GGA-PBEsol run on MnCu4S5 [I-4, tetragonal] finished: volume = 16.8 Å³/atom
GGA-PBEsol run on CsK2OCl [P4/mbm, tetragonal] finished: volume = 29.2 Å³/atom
r²SCAN run on KNO2 [P21/c, monoclinic] finished: volume = 17.6 Å³/atom; vs experimental value: KNO2 (Cm): volume = 18.41 Å³/atom (diffraction)
MACE-MPA-0 (machine-learned potential) run on CdGeO3 [C2/c] finished: volume = 13.7 Å³/atom; vs experimental value: volume = 13.41 Å³/atom (diffraction)